r2SCAN+rVV10 predicts that monoclinic Zn(TFSI)2 (#14) has a b-axis hole effective mass of 12 m_e and a hole effective mass along a of 16 m_e.
DFT (r2SCAN) gives Zr5Ge4 (P63/mcm) a 4d-projected local density of states at the Fermi level per eV per zirconium atom of 0.61, a 4s-projected local density of states at the Fermi level per eV per germanium atom of 0.009 and a 4p-projected local density of states at the Fermi level per eV per germanium atom of 0.14.
r2SCAN+U predicts that cubic strontium nickel ruthenium oxide Sr<sub>4</sub>NiRu<sub>3</sub>O<sub>12</sub> (#229) has a calculated E<sub>gap</sub> of 0.0 eV.
r2SCAN+U gives monoclinic Li<sub>3</sub>MoP<sub>2</sub>O<sub>8</sub> (#12) a calculated minimum direct energy gap of 4.51 eV.
DFT (r2SCAN) predicts that PdNb2O6 (C2/c) has a formation energy of -2.3 eV/atom.
Measurements on AgIn0.5Ga0.5Te2 (alloy, I-42d) find a band gap of 1.12 eV (film, 295 K, optical absorption edge) and a band gap of 1.16 eV (film, 295 K, optical absorption edge). hybrid DFT (HSE06) gives tetragonal ordered AgIn<sub>0.5</sub>Ga<sub>0.5</sub>Te<sub>2</sub> (#121) a calculated minimum direct energy gap of 0.65 eV, a calculated band-gap energy (incl. SOC) of 0.40 eV and a calculated direct gap E<sub>g</sub>,dir with spin-orbit coupling included of 0.40 eV.
r2SCAN+rVV10 gives Y2GeSe4 (Fd-3m) a mean atoms-in-molecules (AIM) basin volume for Y of 15.2 Å^3, a mean atoms-in-molecules (AIM) basin volume for Ge of 23.2 Å^3 and a mean atoms-in-molecules (AIM) basin volume for Se of 36.9 Å^3.
DFT (r2SCAN) gives BaPt3AuGa (P-6m2) a resistivity–mean free path product along the worst axis of 30.6 ×10⁻¹⁶ Ω m².